Simulation summary

HSE06 hybrid DFT gives orthorhombic Cd<sub>2</sub>Mg<sub>3</sub>S<sub>3</sub>Se<sub>2</sub> (Imm2) (+1.6% (010) biaxial strain) a theoretical band-gap energy of 2.8 eV.

M08-SO predicts that trigonal BaFeTeO<sub>6</sub> (P312) has a theoretical band-gap energy of 5.9 eV.

DFT-LDA gives cubic Cu<sub>3</sub>Ga (Fm-3m) a theoretical band-gap energy of 0.0 eV.

MN12-L predicts that BaMgAl3 (I-4m2) has a theoretical band-gap energy of 0.0 eV.

HSE06 hybrid DFT gives monoclinic Ag<sub>8</sub>Al<sub>3</sub>Ga<sub>3</sub> (Pm) (42% unlike-species pairs, Pm ordering) a theoretical band-gap energy of 0.0 eV.

HISS gives Pb3Nb2TiO9 (P-3m1) (on the lattice of Ba3Nb2TiO9) a theoretical band-gap energy of 0.0 eV.

In the lab, ZrO2 (P21/c) shows a band gap of 5.5 eV. HSE06 hybrid DFT predicts that orthorhombic ZrO<sub>2</sub> (Pnma) has a theoretical band-gap energy of 6.0 eV.

HISS predicts that monoclinic ZrVS<sub>3</sub>Se (Pm) ([010] axis strained uniaxially by -1.5%) (remark: doubtful: the run may have ended in a false, metastable or unconverged electronic or spin state) has a theoretical band-gap energy of 0.0 eV.

GW (G₀W₀@r2SCAN) gives cubic Cs<sub>3</sub>SF (Pm-3m) a theoretical band-gap energy of 3.8 eV.

GW (G₀W₀@r2SCAN) predicts that monoclinic PbMg<sub>2</sub>ZnSe<sub>4</sub> (Pm) has a theoretical band-gap energy of 1.9 eV.

r2SCAN meta-GGA gives Pt3Ni4Sn (C2/m) a theoretical band-gap energy of 0.0 eV.

evGW@r2SCAN gives trigonal RbLiSiF<sub>6</sub> (P312) a theoretical band-gap energy of 12.8 eV.

DFT (PBEsol) gives orthorhombic CaLa<sub>3</sub>Te<sub>4</sub> (Cmmm) (using the SrLa<sub>3</sub>Te<sub>4</sub> cell parameters) a theoretical band-gap energy of 0.0 eV.

DFT (PBEsol) predicts that AuAg4NiSn2 (Amm2) (on the lattice of AuCu4NiSn2) has a theoretical band-gap energy of 0.0 eV.

ωB97X gives monoclinic Ca<sub>2</sub>USb<sub>2</sub>O<sub>10</sub> (C2/m) a theoretical band-gap energy of 9.5 eV.

HSE06 hybrid DFT gives monoclinic Hf<sub>2</sub>N<sub>2</sub>O (C2/m) a theoretical band-gap energy of 3.1 eV.

rev-vdW-DF2 gives monoclinic Po<sub>3</sub>AsP (P2/c) a theoretical band-gap energy of 0.0 eV.

r2SCAN+D3(BJ)-ATM predicts that Sn5C4O (R-3m) has a theoretical band-gap energy of 0.0 eV.

r2SCAN+SOC predicts that hexagonal Ti<sub>7</sub>P<sub>3</sub> (P6<sub>3</sub>mc) (using the Sc<sub>7</sub>P<sub>3</sub> cell parameters) has a theoretical band-gap energy of 0.0 eV.

Experimentally, unstrained SiSe2 (phase not stated) has a band gap of 2.4 eV. SCAN0 gives orthorhombic SiSe<sub>2</sub> (Ibam) ([100] axis strained uniaxially by -1.5%) a theoretical band-gap energy of 3.8 eV.

r2SCAN meta-GGA predicts that tetragonal BaCdBiF (P4/nmm) has a theoretical band-gap energy of 0.5 eV.

DD-RSH-CAM predicts that Ca2MnI6 (R-3) has a theoretical band-gap energy of 5.2 eV.

r2SCAN meta-GGA gives rhombohedral Ge<sub>2</sub>S<sub>3</sub>H<sub>2</sub> (R-3) (+1.5% (0001) biaxial strain) a theoretical band-gap energy of 2.9 eV.

DFT (PBEsol) predicts that magnetite (Fe3O4) (Fd-3m) (+2% uniaxial strain along [110]) has a theoretical band-gap energy of 0.0 eV.